DFT results

* Rb<sub>2</sub>Mo<sub>3</sub>O<sub>12</sub>Te in P31c, trigonal: G0W0@r²SCAN (with r²SCAN's spin-orbit coupling added) theoretical least direct gap by G0W0 with spin-orbit coupling 4.55 eV, theoretical excess of the least direct gap over the band gap by G0W0 with spin-orbit coupling 0.00 eV
* Zn<sub>3</sub>Pt<sub>3</sub>TiHf<sub>2</sub> in Cmcm, orthorhombic, (190)-oriented surface: DFT (r2SCAN) work function 4.22 eV
* Zn<sub>2</sub>Si<sub>5</sub>O<sub>12</sub> in P2<sub>1</sub>2<sub>1</sub>2<sub>1</sub>, orthorhombic: r²SCAN, of the electrons alone, at long wavelengths refractive index 1.573, birefringence 0.016
* Os<sub>2</sub>FeHf<sub>5</sub>O in P4/mmm, tetragonal: r²SCAN, with independent particles film's extinction coefficient k at 365 nm 2.82, film's refractive index n at 365 nm 3.17
* VTaBa<sub>2</sub>O<sub>6</sub> in I4/mmm, tetragonal: r²SCAN+U bulk modulus 168 GPa
* In4Se3S in P63mc, (0001) surface: r²SCAN+rVV10 surface energy 0.13 J/m2
* Nb6V3O11 in P-3m1: r²SCAN+U volume 11.9 Å³/atom
* GeNb<sub>3</sub>O<sub>3</sub>Br<sub>8</sub>F in P1, triclinic: DFT (r2SCAN) volume 25.7 Å³/atom
* RbBeP in P63/mmc, temperature: 300: Boltzmann equation in r²SCAN+rVV10 mean lattice thermal conductivity at 300 K by the Boltzmann equation in r2SCAN 12.92 W/(m K), lattice thermal conductivity in r2SCAN with dispersion forces at 300 K in the worst direction 5.19 W/(m K), ratio of the lattice thermal conductivity in r2SCAN with dispersion forces at 300 K in the best direction to that in the worst 3.2, mean width of the phonons, as a share of their frequency, in r2SCAN with dispersion forces at 300 K 2.2 %, share of the lattice thermal conductivity that is tunnelling between modes at 300 K by the Boltzmann equation in r2SCAN 0.00 %
* barium iodate in C2/c, monoclinic: DFT (r2SCAN) theoretical least direct gap 4.20 eV
* Ni<sub>4</sub>Co<sub>3</sub>LiSi<sub>14</sub> in C2/m, monoclinic: DFT (r2SCAN) energy of formation -0.38 eV/atom
* Na<sub>6</sub>Fe<sub>3</sub>P<sub>4</sub>O<sub>16</sub> in P-1, triclinic: r²SCAN+U (remark: without LO-TO splitting) top optical phonon 1118 cm-1
* V<sub>3</sub>Bi<sub>2</sub>Cs<sub>3</sub>O<sub>12</sub> in R3c, rhombohedral: G0W0 with spin-orbit coupling theoretical band gap 4.84 eV
* Ni2O3 in Fddd: r²SCAN+U largest atomic moment 1.61 μB, magnetisation 0.00 T, lead of parallel spins over the best other order -20 meV per magnetic atom
* PdFeAs in P2<sub>1</sub>/m, monoclinic: DFT (r2SCAN) shear modulus 32 GPa, Young's modulus 89 GPa
* Ag<sub>2</sub>PtH<sub>2</sub> in Cmcm, orthorhombic: r²SCAN+D4 shear modulus 15 GPa, Young's modulus 41 GPa
* Th3P4-type La<sub>3</sub>S<sub>4</sub>: DFT (PBEsol) London penetration depth without defects 132 nm, coherence length without defects 8 nm, spread of the superconducting gap over the Fermi surface 13 %, product of λ and the phonons' mean square energy 364 meV²
* NiTaHf in P4/mbm, tetragonal: DFT (r2SCAN) volume 16.4 Å³/atom
* MgZnIn4Ge2N8 in P1: r²SCANh, of the electrons alone, at long wavelengths birefringence 0.040, refractive index 2.412
* tetragonal germanium phosphide in I4mm, tetragonal, (101)-oriented surface: DFT (r2SCAN) surface energy 0.34 J/m2
* PtLiSbS<sub>2</sub> in Pca2<sub>1</sub>, orthorhombic: r²SCAN+rVV10 energy of formation -0.71 eV/atom
* InBe<sub>2</sub>CuSe<sub>4</sub> in I-42m, tetragonal, wavelength: 470, thickness: 400, diameter: 20, bias: 0.8, gap: HSE06, bands: semilocal: a photodiode's simulation (drift-diffusion, with HSE06's gap and AMSET on r²SCAN's bands) photodiode bandwidth 31.92 GHz, quantum efficiency at 470 nm 75 %, bandwidth-efficiency product 23.89 GHz, saturation current density 7013.0 A/cm²
* W<sub>3</sub>SiC in Cmcm, orthorhombic: DFT (r2SCAN) density 15.11 g/cm³, energy above competing phases 209 meV/atom, cohesive energy 7.19 eV/atom, states at Fermi level 0.57 per eV per atom
* AlBeSiO<sub>3</sub>N in P2<sub>1</sub>/m, monoclinic: DFT (r2SCAN) density 3.02 g/cm³, energy above competing phases 40 meV/atom, cohesive energy 6.28 eV/atom
* gallium phosphate in I-4, tetragonal: DFT (r2SCAN) electronic permittivity by r2SCAN 2.41; vs lab value: GaPO4 (P3121): electronic permittivity = 2.57 (optical)
* zinc telluride in Cmcm, orthorhombic: r²SCAN+rVV10 plasma frequency along a 4.37 eV, plasma frequency along b 2.65 eV, plasma frequency along c 4.31 eV, highest plasma frequency of any direction 4.37 eV
* GaSiSe in R-3m, rhombohedral, temperature: 300: Boltzmann equation in r²SCAN+rVV10 mean lattice thermal conductivity at 300 K by the Boltzmann equation in r2SCAN 23.87 W/(m K), lattice thermal conductivity in its worst direction at 300 K by the Boltzmann equation in r2SCAN 2.14 W/(m K), ratio of the lattice thermal conductivity in r2SCAN with dispersion forces at 300 K in the best direction to that in the worst 16.3, mean width of the phonons, as a share of their frequency, in r2SCAN with dispersion forces at 300 K 0.6 %, share of the lattice thermal conductivity that is tunnelling between modes at 300 K by the Boltzmann equation in r2SCAN 0.20 %
* Ti<sub>5</sub>SiSb<sub>2</sub> in I4/mcm, tetragonal: DFT (r2SCAN) volume 17.3 Å³/atom
* Hg<sub>2</sub>MgS<sub>3</sub> in Imm2, orthorhombic: Boltzmann equation in r²SCAN+rVV10 share of the lattice thermal conductivity that is tunnelling between modes at 300 K by the Boltzmann equation in r2SCAN 14.85 %, ratio of the best direction's lattice thermal conductivity to the worst's at 300 K by the Boltzmann equation in r2SCAN 3.39, lattice thermal conductivity in its worst direction at 300 K by the Boltzmann equation in r2SCAN 0.48 W/(m K), mean width of the phonons, as a share of their frequency, at 300 K by the Boltzmann equation in r2SCAN 6.85 %, mean lattice thermal conductivity at 300 K by the Boltzmann equation in r2SCAN 0.92 W/(m K)
* CdNa<sub>4</sub>P<sub>2</sub> in Cc, monoclinic, start: r²SCAN, carriers: electrons: G0W0@r²SCAN, with spin-orbit coupling where it matters, averaged at 300 K, over all directions mean electron mass by G0W0 0.14 mₑ
* LiSr2Ac3Al2Ta2O15 in R-3c: DFT (r2SCAN) volume 12.3 Å³/atom
* wurtzite MgSe in P63mc, temperature: 300: Boltzmann equation in r²SCAN mean lattice thermal conductivity in r2SCAN at 300 K 24.3 W/(m K), lattice thermal conductivity in its worst direction at 300 K by the Boltzmann equation in r2SCAN 23.14 W/(m K), ratio of the best direction's lattice thermal conductivity to the worst's at 300 K by the Boltzmann equation in r2SCAN 1.15, mean width of the phonons, as a share of their frequency, at 300 K by the Boltzmann equation in r2SCAN 0.75 %, share of the lattice thermal conductivity that is tunnelling between modes at 300 K by the Boltzmann equation in r2SCAN 0.16 %